Computed values

| crystal | space group | system | functional | result | experiment |
|---|---|---|---|---|---|
| TaNbGe4 | F222 | - | r2SCAN | ΔE$_f$ -0.2 eV atom⁻¹ | - |
| 2H-GaP | - | biaxial ε$_∥$ = -0.5%, (0001) plane | HSE06@PBE | computed E$_g$ (direct) 2.120 eV | GaP (P63mc): band gap 2.19 eV (nanostructure, film, 10 K, photoluminescence excitation) |
| cubic GeS | Fm$\bar{3}$m, no. 225 | - | PBEsol | arithmetic mean of the Voigt and Reuss shear moduli 53.91 GPa; Hill Young's modulus E$_H$ 129.5 GPa; stiffness matrix element C11 199.7 GPa; stiffness matrix element C12 8.33 GPa; stiffness matrix element C44 35.98 GPa; VRH Poisson's ratio 0.201 | - |
| 2-MnP$_4$ | P$\bar{1}$, no. 2 | - | PBEsol | atomic volume 14 Å³ per atom | volume 14.61 Å³/atom (diffraction) |